Computed values

Q: What does SevenNet-0 (machine-learned potential) give for In3AsSb2 (space group P3m1) (+0.5% biaxial strain in the (0001) plane)?
A: The volume is 34 Å³ per atom.

Q: What does MACE-MPA-0 (machine-learned potential) give for NbTaLaYO8 (space group P2, monoclinic)?
A: The shear modulus (Hill average) is 58.36 GPa, the Young's modulus (Hill average) is 153.3 GPa, the Poisson's ratio (Hill average) is 0.314, the longitudinal speed of sound in a polycrystal is 5.751 km/s, the transverse speed of sound in a polycrystal is 2.997 km/s and the elastic Debye temperature is 420.2 K.

Task: estimate the DFT (LDA) result for InS (indium(II) sulfide) (space group P-6m2, hexagonal) (on the lattice of InSe).
Answer: theoretical smallest direct gap 0.145 eV
When unstrained InS (Pnnm) is measured, the smallest direct gap is 2.45 eV (single crystal, 290 K, electroreflectance).

Q: What does PBE+D3(BJ) give for CdTe5 (space group Pmna) (+1% uniaxial strain along [010], other dimensions held)?
A: The density of states within about 0.4 eV of the Fermi level is 0.514 states/eV per atom and the uniaxial stress, positive in tension is 0.857 GPa.

Task: estimate the DFT (r2SCAN) result for CrSbO4 (chromium antimonate) (space group Cmcm, orthorhombic) (remark: not the ground state; doubtful).
Answer: electron effective mass 0.42 electron masses

Q: What does PET-OMAD-S (machine-learned potential) give for SiP2O7 (silicon diphosphate) (space group P6_3/m, hexagonal)?
A: The volume is 12 Å³ per atom.
In experiments on SiP2O7 (P21/c), the volume is 11.01 Å³/atom (diffraction).

Task: estimate the DFT-PBEsol result for orthorhombic palladium monosilicide (+0.8% biaxial strain in the (010) plane).
Answer: lattice constant a 5.596 Å, lattice constant b 3.415 Å, lattice constant c 6.133 Å, density 7.622 g/cm³, mean distance to the nearest neighbour 2.439 Å and shortest distance from Pd to its first shell of neighbours 2.439 Å
When PdSi (Pnma) is measured, a = 5.599, b = 3.381, c = 6.133 Å (diffraction, on the paper's own axes). When unstrained PdSi (MnP type, Pnma) is measured, the density is 7.76 g/cm³.

Q: What does r2SCAN+D3(BJ) give for SnPbPSb (space group R3m, rhombohedral)?
A: The theoretical smallest direct gap is 0.987 eV.

Task: estimate the rev-vdW-DF2 result for WZrTe4 (space group P2/m, monoclinic).
Answer: formation energy -0.3 eV per atom

Task: estimate the DFT (LDA) result for TiHfI8 (space group P2, monoclinic) (-1% uniaxial strain along [010]).
Answer: theoretical band gap 0.9 eV

Q: What does DFT-PBEsol give for AlGa (space group R-3m, rhombohedral)?
A: The density of states within about 0.2 eV of the Fermi level is 0.405 states/eV per atom and the mean Fermi velocity is 14.12 10⁵ m/s.

Task: estimate the PBE0 result for ZrLi4CO6 (space group C2, monoclinic).
Answer: theoretical band gap 7.0 eV

Q: What does DFT (r2SCAN) give for HfTi7Si7Ge (space group Pm) (at 1.5 GPa)?
A: The lattice constant a is 6.563 Å, the lattice constant b is 3.652 Å, the lattice constant c is 10.05 Å, the density is 5.396 g/cm³, the mean distance to the nearest neighbour is 2.491 Å and the shortest distance from Hf to its first shell of neighbours is 2.629 Å.

Task: estimate the DFT-PBEsol result for TiLaNO2 (space group Pmma, orthorhombic) (on the lattice of LaZrNO2).
Answer: theoretical band gap 1.0 eV

Task: estimate the DFT-PBEsol result for Bi2FeAlO6 (space group R3) (+2.25% shear strain between [1-100] and [0001]) (remark: doubtful).
Answer: hole mass (harmonic mean over directions) 2.887 m_e

Task: estimate the SevenNet-l3i5 (machine-learned potential) result for In3AlO6 (space group R3, rhombohedral).
Answer: formation energy -1.9 eV per atom

Task: estimate the DFT (LDA) result for Al4CuPt (space group I422, tetragonal).
Answer: density 6.777 g/cm³, mean distance to the nearest neighbour 2.546 Å, lattice constant a 6.049 Å, lattice constant c 4.909 Å and mean distance from the Pt site to its 10 nearest neighbours 2.564 Å

Q: What does DFT-PBE give for MoRu11 (space group R32) (+1% uniaxial strain along [1-100])?
A: The volume is 14 Å³ per atom.

Q: What does MACE-MPA-0 (machine-learned potential) give for SnO (tin(II) oxide) (space group F-43m, cubic) (remark: doubtful: the cell is unstable against strain in DFT)?
A: The elastic constant C11 is 61.53 GPa, the elastic constant C12 is 61.37 GPa and the elastic constant C44 is -20.97 GPa.

Task: estimate the DFT-PBE result for NbTaLi2O6 (space group Pmm2, orthorhombic) (remark: doubtful).
Answer: hole mass (harmonic mean over directions) 1.753 m_e

Task: estimate the DFT (r2SCAN) result for Th2Sn (space group I4/mcm) (on the lattice of Th2Ge).
Answer: density of states within about 0.2 eV of the Fermi level 0.755 states/eV per atom

Q: What does DFT-PBE give for GaIn4P2As3 (space group Imm2, orthorhombic) (+3% biaxial strain in the (100) plane)?
A: The longest distance from In to its first shell of neighbours is 2.715 Å and the strain normal to the (100) plane is -1.638 %.

Q: What does PBE+D3(BJ) give for Pt3TeSe5 (space group P3m1)?
A: The formation energy is -0.4 eV per atom.

Q: What does Stillinger-Weber (force field) give for a two-dimensional crystal of MoWS2Se2 (+0.75% biaxial strain in its plane)?
A: The lowest optical phonon at the zone centre (negative if imaginary) is 126.5 cm⁻¹.